{"formula": "C15 CaIr2", "sg": "Fd-3m", "xc": "GGA-PBE", "atomic volume [A^3/atom]": 18}
{"formula": "Al₃B₅N₈", "sg": "#8", "case": "under uniaxial strain of +1% in the [100] direction", "xc": "optB88-vdW", "average electron effective mass [mₑ]": 0.42}
{"formula": "Ba₂LaNbO₆", "sg": "#12", "case": "-0.75% (010) biaxial strain", "xc": "GGA-PBEsol", "total energy per atom referenced to zero strain [meV per atom]": 1.451, "mean in-plane stress (negative in compression) [GPa]": -1.792}
{"formula": "Mn2IrPd", "sg": "C2/m", "case": "+2% biaxial strain in the (001) plane", "xc": "TPSS", "net spin moment [μB per atom]": 0.0}
{"formula": "ordered InP₀.₄As₀.₆", "sg": "#160", "case": "+1.5% biaxial (112̄0) strain at constant perpendicular cell length", "xc": "GFN1-xTB (tight binding)", "total energy per atom referenced to zero strain [meV per atom]": 4.838, "mean in-plane stress (negative in compression) [GPa]": 1.828}
{"formula": "lanthanum yttrium oxide", "sg": "#156", "xc": "GGA-PBE", "calculated smallest valence-to-conduction band gap at the same k-point [eV]": 4.438}
{"formula": "HfTiSi4", "sg": "Amm2", "case": "+3% biaxial strain in the (001) plane", "xc": "GGA-PBE", "calculated bandgap energy [eV]": 0.0}
{"formula": "hcp magnesium", "sg": "#194", "case": "under 2 GPa pressure", "xc": "r²SCAN", "cell parameter a [Å]": 3.126, "c-axis length [Å]": 5.064, "ρ [g cm⁻³]": 1.883, "average distance from each atom to its closest neighbor [Å]": 3.110, "smallest first-neighbour distance of magnesium [Å]": 3.110, "longest Mg–X distance (X = first-shell neighbor) [Å]": 3.126, "lab value": "Mg (P63/mmc) at ambient pressure: density = 1.74 g/cm³ (cast); Mg (hcp, P63/mmc) at ambient pressure: a = 3.203, c = 5.196 Å"}
{"formula": "ordered Ga₁.₅Al₀.₅O₃", "sg": "#146", "case": "under uniaxial strain of +1.2% in the [11̄00] direction", "xc": "GGA-PBEsol", "total energy per atom referenced to zero strain [meV per atom]": 1.180, "uniaxial stress σ (positive in tension) [GPa]": 3.534}
{"formula": "ScInAlN₃", "sg": "#156", "case": "under uniaxial strain of +1.5% in the [112̄0] direction", "xc": "HSE", "calculated bandgap energy [eV]": 2.4}
{"formula": "Zn₂Sn₃O₈", "sg": "#186", "case": "-3% (0001) biaxial strain", "xc": "HSE06@PBE", "calculated smallest valence-to-conduction band gap at the same k-point [eV]": 3.497}
{"formula": "cubic perovskite YRh₃B", "xc": "GGA-PBE", "atomic volume [A^3/atom]": 15, "lab value": "volume = 14.44 Å³/atom (diffraction)"}
{"formula": "B2 AlPd", "sg": "#221", "case": "under uniaxial strain of +0.8% in the [110] direction", "xc": "GGA-PBEsol", "remark": "without LO-TO splitting", "top zone-centre optical mode [1/cm]": 243}
{"formula": "TiSiO4", "sg": "F-43m", "case": "on the lattice of SnSiO4", "xc": "PBE+U", "G_H [GPa]": 30.97, "polycrystalline Young's modulus (Hill) [GPa]": 82.07, "elastic stiffness c11 [GPa]": 107.0, "elastic stiffness c12 [GPa]": 63.64, "elastic stiffness c44 [GPa]": 39.32}
{"formula": "Sc₃Ta₃Al₂N₂", "sg": "#38", "case": "under uniaxial strain of +1% in the [100] direction", "xc": "GGA-PBEsol", "cell parameter a [Å]": 8.699, "b [Å]": 3.215, "c-axis length [Å]": 10.99, "ρ [g cm⁻³]": 8.206, "average distance from each atom to its closest neighbor [Å]": 2.291, "smallest first-neighbour distance of nitrogen [Å]": 2.144}
{"formula": "zinc blende gallium phosphide", "xc": "PBE0@PBE", "calculated smallest valence-to-conduction band gap at the same k-point [eV]": 3.425, "lab value": "smallest direct gap = 2.78 eV (298 K, at zone centre)"}
{"formula": "CoCu", "sg": "P-6m2", "xc": "MACE-MPA-0 (machine-learned potential)", "bulk modulus B_0 [GPa]": 162}
{"formula": "Hf₄Ta", "sg": "#164", "case": "under 0.5 GPa pressure", "xc": "GGA-PBEsol", "density of states within about 0.2 eV of the Fermi energy [states/eV per atom]": 1.106}
{"formula": "ilmenite lithium niobate", "xc": "SevenNet-0 (machine-learned potential)", "atomic volume [A^3/atom]": 12, "lab value": "volume = 11.26 Å³/atom (diffraction)"}
{"formula": "InCu7O4", "sg": "P2/m", "case": "at 4 GPa", "xc": "GGA-PBEsol", "cell parameter a [Å]": 4.133, "b [Å]": 5.600, "c-axis length [Å]": 6.958, "ρ [g cm⁻³]": 6.579, "average distance from each atom to its closest neighbor [Å]": 1.876, "smallest first-neighbour distance of oxygen [Å]": 1.821}
{"formula": "RbAlO2", "sg": "Fd-3m", "case": "+3% biaxial strain in the (110) plane", "xc": "HSE06@PBE", "calculated bandgap energy [eV]": 4.6}
{"formula": "RuCoNi₂Si₈", "sg": "#166", "case": "+3.6% (112̄0) biaxial strain", "xc": "MACE-MPA-0 (machine-learned potential)", "atomic volume [A^3/atom]": 14}
{"formula": "NbWTi₂O₈", "sg": "#10", "xc": "PET-OMAD-S (machine-learned potential)", "G_H [GPa]": 91.17, "polycrystalline Young's modulus (Hill) [GPa]": 241.7}
{"formula": "SnSiO4", "sg": "Cmmm", "case": "+3% biaxial strain in the (001) plane", "xc": "PBE+D3", "atomic volume [A^3/atom]": 11}
{"formula": "ordered Hf₀.₅Zr₀.₅NBr", "case": "2D sheet, uniaxial strain of +6% in the sheet plane, transverse to the shortest primitive vector, no Poisson relaxation", "xc": "GGA-PBEsol", "calculated smallest valence-to-conduction band gap at the same k-point [eV]": 1.992}
{"formula": "sodium antimonite", "sg": "#99", "case": "+1% (110) biaxial strain", "xc": "GW (G₀W₀@LDA)", "calculated bandgap energy [eV]": 2.1}
{"formula": "C₃Si", "sg": "#156", "xc": "PBE+D3", "heat of formation [eV per atom]": 0.4}
{"formula": "Sc₃B₂N₅", "sg": "#139", "xc": "PET-OMAD-S (machine-learned potential)", "atomic volume [A^3/atom]": 10}
{"formula": "Al5P3Sb2", "sg": "R3m", "xc": "r2SCAN+D3(BJ)", "calculated smallest valence-to-conduction band gap at the same k-point [eV]": 0.894}
{"formula": "ordered Ta₅Ge₁.₅Si₁.₅", "sg": "#42", "xc": "PET-OMat-S (machine-learned potential)", "heat of formation [eV per atom]": -0.5}
{"formula": "silver hexafluorosilicate", "sg": "#225", "xc": "MS2", "average electron effective mass [mₑ]": 0.49}
{"formula": "GeY2S4", "sg": "I-4m2", "xc": "GGA-PBE", "atomic volume [A^3/atom]": 24}